Relaxed structures from a DFT study of K on In's site in InP (F-43m); K relaxed off the site

They can include metastable forms, forms that only their symmetry keeps from distorting, and reference structures, such as a clean host or a free molecule. Many lattices were held, and may come from another functional.

A supercell with the defect (31 In, 1 K and 32 P atoms, charge -2), relaxed in r2SCAN:
64
Lattice="0 11.8937 0 -11.8937 0 0 0 0 11.8937" pbc="T T T"
In -8.957 2.938 0.031
In -6.011 5.885 0.004
K -0.469 11.426 0.469
P -4.54 7.355 1.45
P -10.407 1.488 1.47
P -4.438 1.519 1.459
P -7.463 4.43 1.5
P -1.48 4.466 1.48
P -10.373 7.456 1.46
P -7.429 10.415 1.48
P -2.183 9.71 2.182
In -8.91 0.087 2.937
In -11.808 2.986 2.938
In -3.043 0.028 3.043
In -5.935 2.975 2.972
In -8.917 5.958 2.973
In -2.955 5.984 2.955
In -11.865 8.85 3.044
In -5.909 8.939 2.956
P -1.459 1.52 4.437
P -4.444 4.479 4.444
P -7.414 7.45 4.444
P -10.374 10.435 4.438
P -7.41 1.501 4.479
P -10.394 4.486 4.481
P -1.45 7.355 4.539
P -4.54 10.445 4.54
In -11.891 0.003 5.938
In -8.92 2.975 5.944
In -2.972 2.975 5.935
In -5.941 5.952 5.942
In -8.919 8.921 5.935
In -2.956 8.939 5.909
In -0.004 5.884 6.011
In -6.011 11.891 6.011
P -10.4 1.494 7.433
P -4.48 1.501 7.409
P -7.427 4.468 7.428
P -10.395 7.415 7.41
P -4.443 7.449 7.415
P -1.481 10.415 7.428
P -1.5 4.429 7.464
P -7.464 10.394 7.464
In -2.938 0.086 8.909
In -5.944 2.975 8.92
In -8.921 5.951 8.921
In -2.971 5.958 8.919
In -5.935 8.921 8.918
In -11.809 8.958 8.91
In -0.031 2.937 8.957
In -8.956 11.864 8.956
P -7.433 1.494 10.4
P -1.471 1.487 10.407
P -10.4 4.46 10.4
P -4.48 4.486 10.394
P -7.41 7.415 10.394
P -1.459 7.456 10.374
P -10.407 10.426 10.407
P -4.439 10.435 10.374
In -2.938 2.985 11.808
In -8.91 8.958 11.808
In -5.939 0.003 11.891
In -11.891 5.955 11.892
In -3.044 8.85 11.864

A supercell with the defect (107 In, 1 K and 108 P atoms, charge -2), relaxed in r2SCAN:
216
Lattice="0 17.8406 0 -17.8406 0 0 0 0 17.8406" pbc="T T T"
In -14.878 2.962 0.04
In -11.891 5.95 -0.001
In -5.958 5.964 0.002
In -2.969 8.929 -0.001
In -11.877 11.883 0.002
In -0.003 11.92 0.003
In -8.911 14.871 -0.001
In -5.92 17.838 0.003
K -0.447 17.393 0.448
P -16.331 1.51 1.48
P -10.406 1.486 1.485
P -4.439 1.514 1.465
P -1.483 4.446 1.483
P -13.362 4.478 1.484
P -7.435 4.463 1.488
P -16.355 7.434 1.485
P -10.414 7.427 1.494
P -4.457 7.439 1.488
P -13.378 10.406 1.488
P -7.481 10.36 1.5
P -1.489 10.423 1.489
P -4.553 13.287 1.45
P -16.327 13.402 1.464
P -10.402 13.384 1.488
P -13.395 16.358 1.482
P -7.418 16.352 1.489
P -2.178 15.663 2.178
In -14.86 0.088 2.944
In -17.753 2.981 2.944
In -8.911 0.001 2.969
In -3.047 0.021 3.047
In -11.894 2.98 2.971
In -5.935 2.968 2.963
In -14.861 5.947 2.971
In -8.917 5.947 2.976
In -2.957 5.936 2.957
In -11.894 8.923 2.976
In -5.94 8.921 2.979
In 0.001 8.929 2.969
In -14.873 11.906 2.962
In -8.919 11.9 2.979
In -2.971 11.938 2.972
In -17.82 14.794 3.047
In -11.905 14.884 2.957
In -5.902 14.869 2.971
P -1.465 1.514 4.439
P -16.327 16.376 4.439
P -13.345 1.493 4.488
P -7.44 1.499 4.464
P -16.347 4.495 4.488
P -10.407 4.468 4.462
P -4.456 4.462 4.456
P -13.373 7.434 4.462
P -7.431 7.433 4.464
P -1.488 7.439 4.457
P -16.342 10.401 4.464
P -10.408 10.41 4.464
P -4.455 10.416 4.455
P -13.378 13.385 4.456
P -7.425 13.386 4.455
P -10.402 16.353 4.456
P -1.45 13.287 4.553
P -4.554 16.391 4.553
In -14.862 2.978 5.941
In -8.926 2.981 5.944
In -2.963 2.968 5.935
In -11.893 5.948 5.949
In -5.945 5.94 5.945
In -14.86 8.915 5.944
In -8.918 8.923 5.945
In -2.979 8.921 5.94
In -11.901 11.896 5.945
In -5.943 11.898 5.943
In -14.872 14.878 5.935
In -8.92 14.862 5.94
In -2.972 14.869 5.902
In -0.003 17.838 5.92
In -11.877 -0.002 5.958
In -6.019 0.01 6.019
In -0.002 5.964 5.958
In -17.831 11.822 6.019
P -16.355 1.486 7.423
P -10.402 1.494 7.443
P -4.464 1.499 7.44
P -13.377 4.464 7.437
P -7.435 4.462 7.435
P -1.488 4.463 7.435
P -16.347 7.439 7.443
P -10.405 7.436 7.434
P -4.464 7.433 7.431
P -13.379 10.406 7.435
P -7.432 10.409 7.432
P -16.342 13.376 7.44
P -10.408 13.377 7.43
P -4.455 13.386 7.425
P -13.378 16.353 7.435
P -1.489 16.352 7.417
P -1.5 10.36 7.481
P -7.481 16.34 7.481
In -14.871 0.002 8.918
In -8.945 0.005 8.945
In -2.969 0.001 8.911
In -17.838 2.97 8.918
In -11.897 2.976 8.923
In -5.944 2.981 8.926
In -14.865 5.943 8.923
In -8.921 5.948 8.921
In -2.976 5.947 8.917
In -17.836 8.896 8.945
In -11.893 8.92 8.921
In -5.945 8.923 8.918
In -14.86 11.896 8.925
In -8.918 11.896 8.918
In -2.979 11.9 8.919
In -11.894 14.865 8.917
In -5.94 14.862 8.92
In 0.001 14.871 8.911
P -13.381 1.49 10.406
P -7.443 1.494 10.402
P -1.485 1.486 10.406
P -16.351 4.459 10.406
P -10.408 4.463 10.408
P -4.462 4.468 10.407
P -13.378 7.433 10.408
P -7.434 7.436 10.405
P -1.494 7.427 10.414
P -16.347 10.398 10.402
P -10.405 10.407 10.404
P -4.464 10.41 10.408
P -13.373 13.379 10.407
P -7.43 13.377 10.408
P -1.488 13.384 10.402
P -10.414 16.346 10.414
P -16.355 16.356 10.406
P -4.457 16.353 10.402
In -17.838 0.002 11.912
In -11.891 0.001 11.891
In -5.958 -0.002 11.877
In -14.877 2.964 11.905
In -8.923 2.976 11.897
In -2.971 2.98 11.894
In -11.898 5.943 11.898
In -5.948 5.948 11.893
In 0.001 5.95 11.891
In -14.865 8.918 11.897
In -8.921 8.92 11.893
In -2.976 8.923 11.894
In -11.893 11.892 11.893
In -5.945 11.896 11.901
In -0.002 11.883 11.877
In -14.861 14.869 11.894
In -8.917 14.865 11.894
In -2.957 14.884 11.905
P -4.488 1.493 13.346
P -16.347 13.353 13.345
P -16.351 1.49 13.391
P -10.406 1.49 13.381
P -13.381 4.459 13.381
P -7.437 4.464 13.377
P -1.484 4.478 13.362
P -16.351 7.435 13.381
P -10.408 7.433 13.378
P -4.462 7.434 13.373
P -13.377 10.404 13.377
P -7.435 10.406 13.379
P -1.488 10.406 13.378
P -10.407 13.379 13.373
P -4.456 13.385 13.378
P -13.362 16.357 13.362
P -7.435 16.353 13.378
P -1.483 16.358 13.395
In -8.918 0.003 14.871
In -2.944 0.088 14.86
In -11.905 2.964 14.877
In -5.941 2.978 14.862
In -0.04 2.962 14.878
In -14.876 5.936 14.876
In -8.923 5.943 14.865
In -2.971 5.947 14.861
In -17.838 8.923 14.871
In -11.897 8.918 14.865
In -5.944 8.915 14.86
In -14.862 11.9 14.862
In -8.925 11.896 14.86
In -2.963 11.905 14.872
In -17.753 14.896 14.859
In -11.894 14.869 14.861
In -5.935 14.878 14.872
In -14.878 17.8 14.878
P -1.48 1.51 16.331
P -4.488 4.495 16.347
P -7.443 7.439 16.347
P -10.402 10.398 16.347
P -4.464 10.401 16.342
P -13.345 13.353 16.347
P -7.44 13.376 16.342
P -1.465 13.402 16.327
P -16.331 16.361 16.331
P -4.438 16.376 16.327
P -13.391 1.49 16.35
P -7.423 1.486 16.355
P -16.35 4.45 16.35
P -10.406 4.46 16.351
P -13.381 7.435 16.351
P -1.485 7.434 16.355
P -16.355 10.418 16.355
P -10.406 16.356 16.355
In -11.912 0.003 17.838
In -8.918 2.97 17.838
In -2.944 2.981 17.753
In -17.838 5.929 17.838
In -14.871 8.923 17.838
In -8.945 8.896 17.836
In -6.019 11.822 17.831
In -3.047 14.794 17.82
In -14.86 14.897 17.752

A supercell with the defect (31 In, 1 K and 32 P atoms, charge -2), relaxed in HSE06 with r2SCAN's correction to the forces for the k-mesh:
64
Lattice="0 11.8446 0 -11.8446 0 0 0 0 11.8446" pbc="T T T"
In -8.918 2.928 0.033
In -5.982 5.863 0.005
K -0.46 11.386 0.46
P -4.517 7.327 1.446
P -10.358 1.488 1.473
P -4.421 1.512 1.455
P -7.43 4.414 1.493
P -1.474 4.447 1.474
P -10.332 7.423 1.456
P -7.398 10.371 1.475
P -2.172 9.672 2.172
In -8.871 0.084 2.928
In -11.761 2.974 2.929
In -2.943 5.959 2.943
In -5.885 8.901 2.944
In -3.03 0.027 3.03
In -5.912 2.963 2.961
In -8.881 5.932 2.961
In -11.816 8.816 3.03
P -1.456 1.512 4.421
P -4.426 4.46 4.426
P -7.385 7.418 4.426
P -10.332 10.39 4.422
P -7.379 1.494 4.463
P -10.352 4.466 4.463
P -1.445 7.328 4.517
P -4.518 10.4 4.518
In -11.842 0.003 5.914
In -8.883 2.962 5.921
In -2.961 2.963 5.912
In -5.916 5.929 5.917
In -8.881 8.884 5.912
In -2.944 8.901 5.885
In -0.005 5.863 5.982
In -5.982 11.84 5.983
P -10.358 1.488 7.403
P -4.463 1.493 7.379
P -7.396 4.449 7.397
P -1.494 4.415 7.43
P -10.352 7.382 7.379
P -4.426 7.419 7.385
P -7.431 10.352 7.43
P -1.475 10.371 7.397
In -2.929 0.083 8.872
In -0.033 2.928 8.917
In -5.921 2.962 8.884
In -8.883 5.925 8.884
In -2.96 5.933 8.882
In -11.762 8.917 8.871
In -5.913 8.884 8.881
In -8.918 11.814 8.918
P -1.455 7.423 10.333
P -4.422 10.39 10.333
P -7.404 1.488 10.358
P -1.473 1.488 10.357
P -10.358 4.442 10.357
P -4.463 4.467 10.351
P -7.379 7.383 10.352
P -10.357 10.372 10.357
In -5.916 0.003 11.842
In -2.929 2.974 11.761
In -11.842 5.93 11.843
In -3.03 8.815 11.816
In -8.872 8.917 11.761

A supercell with the defect (31 In, 1 K and 32 P atoms, charge -2), relaxed in PBEsol with r2SCAN's correction to the forces for the k-mesh:
64
Lattice="0 11.8636 0 -11.8636 0 0 0 0 11.8636" pbc="T T T"
In -8.94 2.926 0.03
In -6 5.865 0.006
K -0.522 11.34 0.524
P -10.415 1.451 1.423
P -4.417 1.522 1.448
P -4.526 7.338 1.445
P -10.341 7.446 1.449
P -7.452 4.412 1.498
P -1.472 4.457 1.472
P -7.408 10.393 1.472
P -2.245 9.617 2.245
In -8.891 0.099 2.913
In -11.767 2.975 2.914
In -2.944 5.971 2.944
In -5.893 8.92 2.944
In -3.035 0.032 3.035
In -5.915 2.966 2.963
In -8.897 5.947 2.963
In -11.829 8.829 3.035
P -1.449 1.522 4.417
P -4.429 4.471 4.429
P -7.393 7.435 4.429
P -10.341 10.416 4.418
P -7.391 1.495 4.464
P -10.369 4.473 4.465
P -1.445 7.338 4.526
P -4.527 10.419 4.526
In -11.858 0.006 5.918
In -8.895 2.969 5.926
In -2.963 2.966 5.915
In -5.923 5.941 5.923
In -8.897 8.901 5.916
In -2.945 8.92 5.892
In -0.006 5.865 6
In -6 11.858 6
P -10.373 1.492 7.413
P -4.464 1.495 7.391
P -7.406 4.458 7.406
P -10.369 7.4 7.392
P -4.429 7.434 7.394
P -1.472 10.393 7.408
P -1.498 4.411 7.452
P -7.452 10.366 7.452
In -2.913 0.098 8.89
In -0.031 2.924 8.94
In -5.926 2.969 8.895
In -8.895 5.938 8.896
In -2.962 5.947 8.897
In -5.916 8.901 8.897
In -11.766 8.952 8.89
In -8.939 11.836 8.939
P -1.448 7.446 10.341
P -4.418 10.416 10.341
P -1.423 1.45 10.415
P -7.413 1.493 10.372
P -10.373 4.451 10.372
P -4.465 4.473 10.369
P -7.392 7.4 10.369
P -10.414 10.442 10.413
In -2.914 2.975 11.766
In -3.035 8.829 11.829
In -8.891 8.952 11.766
In -5.918 0.006 11.858
In -11.858 5.946 11.859
